Calculated properties

Compound & Space group & Case & Theory & Remark & Result & measured \\
\hline
B$_5$N$_2$As$_2$Sb & R3m & - & MACE-MPA-0 (machine-learned potential) & - & formation energy per atom 0.3 eV/atom & - \\
ordered In$_{0.5}$Al$_{0.5}$N & P3m1 & +0.8% uniaxial strain along [1-100] & PET-MAD-S 1.6 (machine-learned potential) & - & average lattice thermal conductivity at room temperature 91.25 W/(m·K); lattice thermal conductivity perpendicular to the c axis at room temperature 99.11 W/(m·K); phonon thermal conductivity along the c-axis at room temperature 75.54 W/(m·K); directionally averaged lattice thermal conductivity at room temperature without isotope scattering 92.38 W/(m·K) & - \\
CrSbF$_6$ & R$\bar{3}$ & - & TM & - & hole effective mass (harmonic mean over directions) 3.089 m_e; maximum spin magnetic moment on a single atom 2.800 μ_B & - \\
ordered TlI$_{0.5}$Cl$_{0.5}$ & Amm2 & - & optB88-vdW & doubtful: it includes the strain energy of another functional's geometry & formation energy per atom -1.0 eV/atom & - \\
CaReBr$_5$Cl & P1 & - & HSE06 & not the ground state & calculated VBM–CBM gap 2.5 eV & - \\
Ti$_2$TaMo$_3$ intermetallic & P4mm & - & HSE06 & - & calculated VBM–CBM gap 0.0 eV & - \\
Mg$_4$ZnCd$_3$Hg$_4$ intermetallic & P$\bar{4}$3m & - & HSE06 & - & atomic volume 24 Å^3/atom & - \\
BaSrW$_2$O$_8$ (barium strontium tungsten oxide) & I$\bar{4}$ & - & TM & doubtful & electron effective mass 1.90 m_e & - \\
silicon(IV) oxide (SiO$_2$) & I$\bar{4}$2d & +3% uniaxial strain along [110], other dimensions held & r2SCAN+D3(BJ) & without LO-TO splitting & highest phonon wavenumber at q = 0 (without LO–TO splitting) 1131 cm-1 & unstrained SiO2 (rutile (stishovite), P42/mnm): highest zone-centre phonon = 967 cm⁻¹ (Raman scattering) \\
W3Te5O & Cm & - & rVV10 & without LO-TO splitting & highest phonon wavenumber at q = 0 (without LO–TO splitting) 468 cm-1 & - \\
ordered LaAl$_{0.5}$Ga$_{0.5}$ & Amm2 & - & LDA & doubtful: it includes the strain energy of another functional's geometry & formation energy per atom -0.5 eV/atom & - \\
β-V2O5 & P21/m & - & r2SCAN+D3(BJ) & - & formation energy per atom -2.4 eV/atom & V2O5 (Pmmn): formation enthalpy = -2.3064 eV/atom (298 K) \\
NbNiCo4 & F-43m & - & MACE-MPA-0 (machine-learned potential) & - & polycrystalline P-wave velocity 6.448 km/s; transverse elastic wave velocity in the polycrystal 3.257 km/s; Debye temperature from elastic wave velocities 473.1 K & - \\
body-centered cubic elemental tantalum & - & - & PET-OMat-S (machine-learned potential) & - & atomic volume 18 Å^3/atom & volume = 18.01 Å³/atom (diffraction) \\
MgHgZn$_2$Te$_4$ (magnesium mercury zinc telluride) & Cm & - & PET-OMat-S (machine-learned potential) & - & atomic volume 33 Å^3/atom & - \\
NiAl$_2$ intermetallic & Fm$\bar{3}$m & - & r2SCAN & - & atomic volume 15 Å^3/atom & - \\
Sc$_4$AsTe$_3$ & Cmmm & - & PET-OMAD-S (machine-learned potential) & - & bulk modulus K 72 GPa & - \\
K$_2$CdGeS$_4$ & I$\bar{4}$ & - & PBEsol & - & min. optical phonon freq. at Γ (imag. as negative) 58.12 cm-1; relative permittivity ε$_r$ (electronic contribution, averaged over directions) 4.672; polarization-averaged long-wavelength refractive index 2.162; optical birefringence (extraordinary minus ordinary) -0.101 & - \\
V$_6$Mo$_3$MnCr$_2$ intermetallic & Cmmm & - & r2SCAN & without LO-TO splitting & highest phonon wavenumber at q = 0 (without LO–TO splitting) 338 cm-1 & - \\
Rb$_2$SrPb$_2$Se$_4$ (rubidium strontium lead selenide) & C2/m & - & r2SCAN & without LO-TO splitting & highest phonon wavenumber at q = 0 (without LO–TO splitting) 179 cm-1 & - \\
AgPd2Pt5 & Amm2 & - & r2SCAN & - & bulk modulus K 219 GPa & - \\
GaBP2 & P3m1 & - & r2SCAN & - & atomic volume 16 Å^3/atom & - \\
Mo3AlGa2Sb3 & Fmm2 & -1.6% biaxial strain in the (100) plane & HSE06 & - & mean density of states in a window of roughly ±0.2 eV centred on E$_F$ 0.053 states/eV per atom; E(ε) − E(0) 11.30 meV per atom; average in-plane stress (σ$_{xx}$ + σ$_{yy}$)/2 (tensile > 0) -6.948 GPa & - \\
Y$_6$NbSe$_{12}$ (yttrium niobium selenide) & R$\bar{3}$ & - & HSE06 & - & atomic volume 27 Å^3/atom & - \\
TaPt$_2$Al intermetallic & P4/mmm & - & vdW-DF3-opt1 & - & mean density of states in a window of roughly ±0.2 eV centred on E$_F$ 0.641 states/eV per atom; Fermi-surface average of v$_F$ 4.591 10⁵ m/s; isotropic shear modulus μ (Hill approximation) 66.35 GPa; VRH-averaged elastic modulus E 181.5 GPa; C$_{11}$ 276.6 GPa; C$_{12}$ 188.3 GPa & - \\
BaAl$_2$Te$_4$ (barium aluminum telluride) & I422 & - & HSE06 & - & calculated minimum direct band gap 2.478 eV & - \\
Rb$_2$NaAlF$_6$ (rubidium sodium aluminum fluoride) & P$\bar{3}$m1 & - & SevenNet-l3i5 (machine-learned potential) & - & min. optical phonon freq. at Γ (imag. as negative) 49.60 cm-1 & - \\
CsRbTe & F-43m & - & RPA@r2SCAN & - & formation energy per atom -1.2 eV/atom & - \\
Lu$_2$BiAsO$_8$ & C2 & +2.4% biaxial strain in the (001) plane, other dimensions held & HSE06 & - & calculated minimum direct band gap 2.849 eV & - \\
ZrSHCl & R3m & -2.4% uniaxial strain along [1-100] & PET-OMat-S+D3(BJ) (machine-learned potential) & - & min. optical phonon freq. at Γ (imag. as negative) 184.4 cm-1 & - \\
SrY$_2$Se$_4$ (strontium yttrium selenide) & Fd$\bar{3}$m & - & PET-OMAD-S (machine-learned potential) & - & min. optical phonon freq. at Γ (imag. as negative) 42.28 cm-1 & - \\
InAl$_3$PAs$_3$ & Pmm2 & - & AM05 & doubtful & relative permittivity ε$_r$ (electronic contribution, averaged over directions) 10.10; polarization-averaged long-wavelength refractive index 3.177 & - \\